First-principles data

## PtTi (R-3m, no. 166)
WC results
remark: doubtful: it includes the strain energy of another functional's geometry
E − E(CsCl-type): 207.8 meV/atom

## HfMg$_{4}$SiO$_{8}$ (F-43m, no. 216)
PBE results
average electron effective mass: 0.37 mₑ

## GaInS$_{3}$ (R32, no. 155)
r2SCAN results
hole effective mass (harmonic mean over directions): 0.660 mₑ
G$_{VRH}$: 29.73 GPa
Hill-averaged Young's modulus: 80.27 GPa
elastic tensor component C$_{11}$: 143.0 GPa
elastic tensor component C$_{12}$: 80.58 GPa

## CrHfC (P3m1, no. 156)
PBEsol results
E$_{f}$: -0.30 eV/atom

## Co$_{6}$TiGe$_{3}$Si$_{3}$ (P3m1, no. 156)
MACE-MPA-0 (machine-learned potential) results
elastic tensor component C$_{44}$: 81.08 GPa
ν$_{VRH}$: 0.291
speed of sound (longitudinal, polycrystalline): 6.630 km/s
aggregate shear-wave velocity V$_{S}$: 3.600 km/s
Debye temperature from elastic constants: 515.2 K

## ReMoS$_{2}$Se$_{2}$ (P-6m2, no. 187), +0.8% equibiaxial strain in (0001)
PBE+D3(BJ) results
perpendicular strain ε$_{⊥}$ along the (0001) normal: -0.704 %

## Mg2SiO4 (P-3m1), +3% biaxial strain in the (10-10) plane, other dimensions held
PBEsol results
remark: without LO-TO splitting
highest Γ-point phonon frequency: 901 cm^-1
observed: unstrained Mg2SiO4 (Fd-3m): highest zone-centre phonon 834 cm⁻¹ (Raman)

## Ag$_{4}$Pt (Im-3m, no. 229), cell parameters taken from PtHg$_{4}$
revTPSS results
electronic DOS in a window of about ±0.2 eV centered on the Fermi energy: 0.282 states/eV per atom